DFT results

Compound  Space group  Theory  Average volume per atom [A^3/atom]  experimental value
GdCr3Ge2  P6/mmm  DFT-r2SCAN  17.8  -
NaBiHgF6  P3, no. 143  DFT-r2SCAN  13.0  -
Na2GeTeO6  P-31c, no. 163  DFT-PBE  12.6  volume = 11.96 Å³/atom (diffraction)
K2O3(ClO4)  Pmn2_1, no. 31  DFT-PBEsol  17.1  -
La5Sb3  P63/mcm  r²SCAN+rVV10  32.7  -
AgMn2Te4  Fd-3m, no. 227  DFT-PBE  27.6  -
VFe5Ga2  I4_1/amd, no. 141  DFT-PBE  11.6  -
KFe3O5  R32, no. 155  r²SCAN+U  11.7  -
YBr  P4/nmm, no. 129  r²SCAN+rVV10  28.4  -
Bi2O2(SeO3)  Cc, no. 9  DFT-r2SCAN  14.6  Bi2O2(SeO3) (Aem2): volume = 15.91 Å³/atom (293 K, diffraction)
LaBiTe  P4/nmm, no. 129  r²SCAN+rVV10  32.5  -
CaMnO2  Fd-3m, no. 227  r²SCAN+rVV10  12.1  -